hexagonal BABF (BaAl(BO3)F2) [P6_3/m] / r2SCAN / average volume per atom: 12.1 Å^3/atom; vs measured: volume = 12.12 Å³/atom (diffraction)
Th3Co2Tl2 [Cmmm] / r2SCAN / average volume per atom: 23.9 Å^3/atom
tetragonal Co2YGe2 [I4/mmm] / r2SCAN / average volume per atom: 15.8 Å^3/atom
orthorhombic Pd5FeN [Cmmm] / r2SCAN / average volume per atom: 13.6 Å^3/atom
rutile germanium dioxide [P4_2/mnm] / r2SCAN / average volume per atom: 9.3 Å^3/atom; vs measured: volume = 9.26 Å³/atom (diffraction)
cubic SiN2 [Pa-3] / r2SCAN / average volume per atom: 7.3 Å^3/atom
trigonal VHfI6 [P-31m] / r2SCAN+D4 / average volume per atom: 38.6 Å^3/atom
cubic Zn3Hf [Pm-3m], without spin polarization / r2SCAN / average volume per atom: 16.0 Å^3/atom
orthorhombic CaLiSb [Pnma] / r2SCAN+rVV10 / average volume per atom: 24.2 Å^3/atom
cubic Ru4Cu3O12 [Im-3] / r2SCAN / average volume per atom: 10.4 Å^3/atom
tetragonal IrTiSb [P4/nmm] / r2SCAN / average volume per atom: 17.8 Å^3/atom
millerite (NiS) [R3m] / r2SCAN / average volume per atom: 13.9 Å^3/atom; vs measured: volume = 14.02 Å³/atom (diffraction)
orthorhombic Sc2CsF7 [Cmmm] / r2SCAN+rVV10 / average volume per atom: 14.7 Å^3/atom
rhombohedral LiSbSe2 [R-3m] / r2SCAN / average volume per atom: 23.2 Å^3/atom
tetragonal GaMg2AgSe4 [I-42m] / r2SCAN+rVV10 / average volume per atom: 25.2 Å^3/atom
Suzuki-type MgLi6Br8 [Fm-3m] / r2SCAN / average volume per atom: 22.0 Å^3/atom
CsCrN2 [Fd-3m] / r2SCAN / average volume per atom: 17.2 Å^3/atom
tetragonal Hg2GeSiAs4 [I-4] / HSEsol / average volume per atom: 23.9 Å^3/atom
rutile titanium dioxide [P4_2/mnm] / r2SCAN+U / average volume per atom: 10.4 Å^3/atom; vs measured: volume = 10.39 Å³/atom (diffraction)
chalcopyrite MgSiP2 [I-42d] / LAK / average volume per atom: 21.0 Å^3/atom; vs measured: volume = 20.65 Å³/atom (diffraction)
tetragonal CdMgGe2As4 [I-4] / r2SCAN+rVV10 / average volume per atom: 24.6 Å^3/atom
monoclinic AlGa2AsS3 [Cm] / r2SCAN+rVV10 / average volume per atom: 22.1 Å^3/atom
A15 GaNb3 [Pm-3n] / PBEsol / average volume per atom: 16.8 Å^3/atom; vs measured: volume = 17.21 Å³/atom (diffraction)
Li2HgSnSe4 [I-42m] / r2SCAN+rVV10 / average volume per atom: 25.7 Å^3/atom